Q: What does HISS give for Ag substituting for Ta in Ba4Ta2O9 (space group P63/m) (1 in 4) (remark: doubtful)?
A: The calculated largest spacing between adjacent energy levels near the Fermi level is 3.662 eV.

Experiment gives undoped YVO4 (I41/amd) a band gap of 3.7 eV (phosphor host, Eu activated).
Task: estimate the r2SCAN meta-GGA result for Ca substituting for Y in YVO4 (space group Cmcm) (12.5% Ca).
Answer: calculated largest spacing between adjacent energy levels near the Fermi level 3.738 eV and calculated HOMO-LUMO gap 0.000 eV

Task: estimate the TASK result for neutral interstitial Zn (Zn_{i}) in Zn3Al2Zr3N8 (space group #8) (32-atom supercell).
Answer: calculated largest spacing between adjacent energy levels near the Fermi level 1.114 eV and calculated HOMO-LUMO gap 0.958 eV

Task: estimate the HSE06 hybrid DFT result for a Mg atom occupying an Al lattice site (MgAl) in Ga2AlAsSb2 (space group #8) (1 of 6 replaced).
Answer: calculated largest spacing between adjacent energy levels near the Fermi level 0.841 eV and calculated HOMO-LUMO gap 0.000 eV

When Bi2Te2Se (R-3m) is measured, the band gap is 0.3 eV (n-type).
Q: What does rVV10 give for a Si atom occupying a Te lattice site (SiTe) in kawazulite (Bi2Te2Se) (1 of 14 replaced)?
A: The calculated largest spacing between adjacent energy levels near the Fermi level is 0.201 eV and the calculated HOMO-LUMO gap is 0.182 eV.

Q: What does evGW@r²SCAN give for a Te atom occupying a Se lattice site (TeSe) (site 4 of 5) in ordered W0.25Mo0.75S0.75Se1.25 (space group #6) (1 of 10 replaced)?
A: The calculated largest spacing between adjacent energy levels near the Fermi level is 1.315 eV and the calculated HOMO-LUMO gap is 1.315 eV.

Task: estimate the HISS result for a neutral Si vacancy defect (VSi) in Cs2SiH6 (space group #225) (36-atom supercell).
Answer: calculated largest spacing between adjacent energy levels near the Fermi level 3.075 eV and calculated HOMO-LUMO gap 3.075 eV

As measured, undoped BiTaO4 (P-1) has a band gap of 3.06 eV (powder, UV-vis diffuse reflectance).
Q: What does DFT-LDA give for Y substituting for Ta (site 1 of 2) in BiTaO4 (space group P-1) (1 in 4)?
A: The calculated largest spacing between adjacent energy levels near the Fermi level is 2.201 eV and the calculated HOMO-LUMO gap is 0.750 eV.

Task: estimate the HSE06 hybrid DFT result for BaCrS2 (space group #129).
Answer: calculated largest spacing between adjacent energy levels near the Fermi level 1.818 eV, calculated HOMO-LUMO gap 1.818 eV and largest single-site spin moment (m_max) 3.475 μB

Task: estimate the HSE06 hybrid DFT result for Te3Se8IO3 (space group #1) (pair in the middle configuration).
Answer: calculated largest spacing between adjacent energy levels near the Fermi level 1.638 eV and calculated HOMO-LUMO gap 1.638 eV

In the lab, undoped MgSiO3 (enstatite, Pbca) shows a band gap of 8.8 eV (300 K, normal-incidence specular reflectance).
Task: estimate the DD-RSH-CAM result for a Sb atom occupying a Si lattice site (SbSi) in HP-clinoenstatite MgSiO3 (doped with 25% antimony) (remark: doubtful).
Answer: calculated largest spacing between adjacent energy levels near the Fermi level 3.482 eV

Task: estimate the revM11 result for ordered Mg0.125Cd0.75Zn0.125Se (space group #119).
Answer: calculated largest spacing between adjacent energy levels near the Fermi level 6.123 eV and calculated HOMO-LUMO gap 6.123 eV

Task: estimate the HSE06 hybrid DFT result for BeSiP2 (space group I-42d).
Answer: calculated largest spacing between adjacent energy levels near the Fermi level 1.885 eV and calculated HOMO-LUMO gap 1.885 eV

When TiO2 (Pbcn) is measured, the band gap is 3.18 eV (powder, nanostructure, valence-loss EELS and UV-VIS diffuse reflectance).
Q: What does HSE06 hybrid DFT give for a Pb atom occupying a Ti lattice site (PbTi) in columbite TiO2 (1 of 8 replaced)?
A: The calculated largest spacing between adjacent energy levels near the Fermi level is 3.595 eV and the calculated HOMO-LUMO gap is 3.595 eV.

Task: estimate the HSE06 hybrid DFT result for MgCdZnS3 (space group C2).
Answer: calculated largest spacing between adjacent energy levels near the Fermi level 3.084 eV and calculated HOMO-LUMO gap 3.084 eV

Measurements on undoped SiC (2H, P63mc) find a band gap of 3.33 eV.
Q: What does DD-RSH-CAM give for a Ge atom occupying a Si lattice site (GeSi) in wurtzite SiC (1 of 24 replaced)?
A: The calculated largest spacing between adjacent energy levels near the Fermi level is 3.446 eV and the calculated HOMO-LUMO gap is 3.446 eV.